DFT results

Ti2SiN [R-3m], +1.5% biaxial strain in the (11-20) plane / DFT-r2SCAN / cell volume per atom 12.8 Å³/atom
NbLiSe₃ [C2/m, no. 12] / LAK (remark: doubtful: it includes the strain energy of another functional's geometry) / formation energy -0.83 eV per atom
Nb₂TiHf₂N₅ [Immm, no. 71] / MACE-MPA-0 (machine-learned potential) / lowest Γ-point phonon frequency excluding acoustic modes (imaginary reported as negative) -57.35 cm^-1
HfVS₂Se₂, nanosheet, under an in-plane biaxial strain of +1.5% / DFT-PBE / spin polarisation of the electronic states near the Fermi level 87.27 %
AlB₂N₃ [Cmc2₁, no. 36] / PET-MAD-S 1.6 (machine-learned potential) / cell volume per atom 7.2 Å³/atom
ZnCdSSe [R3m, no. 160], in the HgZnSSe lattice / PET-OMAD-S (machine-learned potential) / VRH shear modulus G 22.06 GPa / Young's modulus (Voigt–Reuss–Hill average) 58.77 GPa / stiffness matrix element C11 92.84 GPa / stiffness matrix element C12 42.42 GPa / stiffness matrix element C13 37.39 GPa / stiffness matrix element C33 104.9 GPa
VTi₂Hf₂N₅ [C2/m, no. 12], +2% biaxial strain parallel to (001) / LAK / D(E) averaged from about 0.2 eV below to about 0.2 eV above E_F 0.353 states/eV per atom
GeSi₃C [Cm, no. 8], +1% biaxial strain parallel to (001) / DFT-PBEsol / D(E) averaged from about 0.2 eV below to about 0.2 eV above E_F 0.047 states/eV per atom / strain energy E_s 2.286 meV per atom / mean in-plane stress σ_∥ (positive = tensile) 2.193 GPa
CdHgGd [P6₃/mmc, no. 194] / MACE-MPA-0 (machine-learned potential) / formation energy -0.40 eV per atom
Zr₂TiKO₆ [P4/mmm, no. 123] / DFT-PBEsol / ρ 4.571 g/cm³ / average nearest-neighbor distance 2.169 angstrom / length of lattice vector a 4.033 angstrom / unit-cell parameter c 8.162 angstrom / average distance from the Ti site to its 12 nearest neighbors 2.662 angstrom
Zn₃MgO₄ [Pm, no. 6] / PBEsol+D3(BJ) / calculated band gap 1.26 eV [lab value: Zn3MgO4 (alloy, P63mc): band gap = 3.83 eV (film, optical absorption)]
ZrSe₂ (zirconium diselenide), nanosheet / DFT-PBEsol / formation energy -1.32 eV per atom